{"formula": "AgAuPdSc", "sg": "I-4m2", "case": "Ag_{Sc}^{×} defect, supercell size: 32 atoms", "xc": "PBEsol", "electronic DOS in a window of about ±0.4 eV centered on the Fermi energy [states/eV per atom]": 0.392}
{"formula": "Ni3In", "sg": "Pm-3m", "xc": "HSE06", "electronic DOS in a window of about ±0.4 eV centered on the Fermi energy [states/eV per atom]": 0.329, "spin polarization near the Fermi level [%]": -13.03, "maximum local spin moment [Bohr magnetons]": 0.569}
{"formula": "Pd5Sc4Y", "sg": "P4/mmm", "xc": "PBEsol", "electronic DOS in a window of about ±0.4 eV centered on the Fermi energy [states/eV per atom]": 0.685}
{"formula": "AlNb4C2P", "sg": "P-6m2", "case": "C_{P}^{×} defect, supercell size: 32 atoms", "xc": "PBEsol", "electronic DOS in a window of about ±0.4 eV centered on the Fermi energy [states/eV per atom]": 0.378}
{"formula": "Pd6Ge2S", "sg": "P31m", "case": "Vac_{Ge}^{×} defect, supercell size: 27 atoms", "xc": "EV93", "electronic DOS in a window of about ±0.4 eV centered on the Fermi energy [states/eV per atom]": 0.348}
{"formula": "NbHf2VC4", "sg": "P-1", "case": "Cl_{C} defect (next to 3 Hf, 1 Nb and 2 V), site fraction 1/16", "xc": "HSE12", "electronic DOS in a window of about ±0.4 eV centered on the Fermi energy [states/eV per atom]": 0.160}
{"formula": "RhCoCu2Al6", "sg": "P3m1", "xc": "PBEsol", "electronic DOS in a window of about ±0.4 eV centered on the Fermi energy [states/eV per atom]": 0.350}
{"formula": "Ni3TiGe2", "sg": "P63/mmc", "case": "Sn_{Ge} defect, site fraction 1/12", "xc": "PBEsol", "electronic DOS in a window of about ±0.4 eV centered on the Fermi energy [states/eV per atom]": 0.705}
{"formula": "Al3ZnSr2", "sg": "Cm", "case": "Ba_{Sr} defect (site 2 of 2), site fraction 1/8", "xc": "WC", "electronic DOS in a window of about ±0.4 eV centered on the Fermi energy [states/eV per atom]": 0.465}
{"formula": "Ni4TiHf2Si4", "sg": "Immm", "xc": "AM05", "electronic DOS in a window of about ±0.4 eV centered on the Fermi energy [states/eV per atom]": 0.433}
{"formula": "Sc3Ni7P4", "sg": "C2/m", "case": "Pt substituting for Ni (site 2 of 4), 1 in 14", "xc": "PBEsol", "electronic DOS in a window of about ±0.4 eV centered on the Fermi energy [states/eV per atom]": 0.586}
{"formula": "SnCo2Sc", "sg": "P4/mmm", "xc": "r2SCAN+rVV10", "electronic DOS in a window of about ±0.4 eV centered on the Fermi energy [states/eV per atom]": 0.310, "spin polarization near the Fermi level [%]": 31.82, "maximum local spin moment [Bohr magnetons]": 0.917, "experimental value": "SnCo2Sc (Fm-3m): ordered moment 0.55 μB (for Co, magnetization at 5 K)"}